Calculated properties

Formula & Symmetry & System & Method & Atomic volume [A^3/atom] & lab value \\
\hline
Pd$_{4}$RuFe$_{3}$Sc$_{8}$ & I4/mmm, no. 139 & - & PBEsol & 16.0 & - \\
chalcopyrite cadmium silicon arsenide & - & at 2 gigapascals & r2SCAN & 23.3 & - \\
AgZnF3 & Pm-3m & - & PET-OMat-S (machine-learned potential) & 13.5 & volume = 11.77 Å³/atom (diffraction) \\
Cr$_{2}$YSi$_{2}$ & I4/mmm, no. 139 & -1% biaxial strain parallel to (001) & PET-OMat-S (machine-learned potential) & 15.9 & - \\
V$_{2}$Se$_{5}$ & Pmmn, no. 59 & - & HSE06+D3(BJ) & 26.7 & - \\
ZnNi$_{2}$Ti & P4/mmm, no. 123 & - & PET-OMat-S (machine-learned potential) & 12.8 & - \\
TiAu6Pb & C2/m & - & optPBE-vdW & 20.0 & - \\
Sn$_{2}$AuSb$_{3}$ & Cm, no. 8 & ordered Cm structure & PBEsol & 33.3 & - \\
ScKSeTe & R3m, no. 160 & - & PET-MAD-S 1.6 (machine-learned potential) & 29.2 & - \\
Zn$_{5}$Ag & Cmmm, no. 65 & +2.4% biaxial strain parallel to (001) & PET-OMat-S (machine-learned potential) & 15.5 & - \\
nickel carbodiimide & Cmcm, no. 63 & - & SevenNet-l3i5 (machine-learned potential) & 9.8 & NiCN2 (P63/mmc): volume = 9.98 Å³/atom (293 K, diffraction) \\
hexagonal cadmium telluride & - & - & PBEsol & 34.2 & CdTe (F-43m): volume = 34.01 Å³/atom (diffraction) \\
In$_{4}$NAs$_{2}$Sb & R3m, no. 160 & -2% [0001] uniaxial strain & r2SCAN & 26.4 & - \\
GaZnTi$_{2}$ & P4/mmm, no. 123 & +2.4% biaxial strain parallel to (001) & rSCAN & 15.5 & - \\
CrMn$_{3}$Y$_{2}$Si$_{4}$ & P$\bar{4}$m2, no. 115 & - & SevenNet-l3i5 (machine-learned potential) & 15.9 & - \\
GaAl$_{2}$Zn$_{3}$Co$_{6}$ & Cmmm, no. 65 & - & PBEsol & 11.3 & - \\
Ga$_{6}$AsP$_{5}$ & C222, no. 21 & -1.6% [010] uniaxial strain & GFN1-xTB (tight binding) & 22.6 & - \\
Hf$_{4}$MgN$_{5}$ & Immm, no. 71 & - & HSE06 & 11.3 & - \\
InSn$_{2}$AgTe$_{4}$ & Imma, no. 74 & ordered Imma structure with 62% unlike-atom pairs & r2SCAN & 29.7 & - \\
CoPtNi3Al3 & P4mm & - & HSE06 & 11.8 & - \\
Pt$_{2}$HfSe$_{4}$Te$_{2}$ & Cm, no. 8 & - & rev-vdW-DF2 & 24.2 & - \\
hcp indium & - & - & optPBE-vdW & 28.5 & In (I4/mmm): volume = 26.14 Å³/atom (diffraction) \\
SnBi$_{2}$SrO$_{6}$ & R3, no. 146 & -0.8% biaxial strain parallel to (10$\bar{1}$0) & PBEsol & 15.4 & - \\
TlAgRb$_{2}$F$_{6}$ & Fm$\bar{3}$m, no. 225 & - & MACE-MPA-0 (machine-learned potential) & 19.8 & - \\